Calculated properties

We ran r2SCAN on triclinic Cs6K4Pd3Pt2C10 (space group P1, triclinic) (temperature: 300) and found that its lattice thermal conductivity along the c axis at 300 K (BTE, r2SCAN) is 5.97 W/m-K.
When BaWO4 (space group P21/c) (temperature: 300) is calculated with r2SCAN, the lattice thermal conductivity along the c axis at 300 K (BTE, r2SCAN) is 1.21 W/m-K. Experiment gives BaWO4 (I41/a) a thermal conductivity of 2.256 W/(m K) (single crystal, along c, 323.15 K, laser flash diffusivity with measured specific heat and density).
When monoclinic NaCaTi2W2FeCo3As6 (space group Pm, monoclinic) (temperature: 300) is calculated with r2SCAN, the lattice thermal conductivity along the c axis at 300 K (BTE, r2SCAN) is 2.47 W/m-K.
We ran r²SCAN+rVV10 on tetragonal CuBeAuGeTe4 (space group I-4, tetragonal) (temperature: 300) and found that its lattice thermal conductivity along the c axis at 300 K (BTE, r2SCAN) is 1.60 W/m-K.
When ZnBe4Se5 (space group R3m) (temperature: 300, grain: 20) is calculated with r2SCAN, the lattice thermal conductivity along the c axis at 300 K (BTE, r2SCAN) is 16.17 W/m-K.
We ran r2SCAN on LaSiP3 (space group Pna21) (temperature: 300) and found that its lattice thermal conductivity along the c axis at 300 K (BTE, r2SCAN) is 8.37 W/m-K.
When trigonal AlSi2C2N (space group P3m1, trigonal) (temperature: 300, grain: 20) is calculated with r2SCAN, the lattice thermal conductivity along the c axis at 300 K (BTE, r2SCAN) is 214.00 W/m-K.
When tetragonal Li2BaS2 (space group I4/mmm, tetragonal) (temperature: 300) is calculated with r²SCAN+rVV10, the lattice thermal conductivity along the c axis at 300 K (BTE, r2SCAN) is 4.10 W/m-K.
We ran r2SCAN on tetragonal BeNiO2 (space group P4_2/mmc, tetragonal) (temperature: 300, grain: 20) and found that its lattice thermal conductivity along the c axis at 300 K (BTE, r2SCAN) is 91.14 W/m-K.
We ran r²SCAN+rVV10 on rhombohedral Ga3AsS3 (space group R3m, rhombohedral) (temperature: 300) and found that its lattice thermal conductivity along the c axis at 300 K (BTE, r2SCAN) is 15.12 W/m-K.
When hexagonal ordered CsW1.5Mo1.5Te3 (space group P-6, hexagonal) (temperature: 300) is calculated with r²SCAN+rVV10, the lattice thermal conductivity along the c axis at 300 K (BTE, r2SCAN) is 5.16 W/m-K.
When 3C-silicon carbide (temperature: 300, grain: 20) is calculated with r2SCAN, the lattice thermal conductivity along the c axis at 300 K (BTE, r2SCAN) is 491.65 W/m-K. In experiments on it, the thermal conductivity is 490 W/(m K) (β (3C), single crystal, 300 K).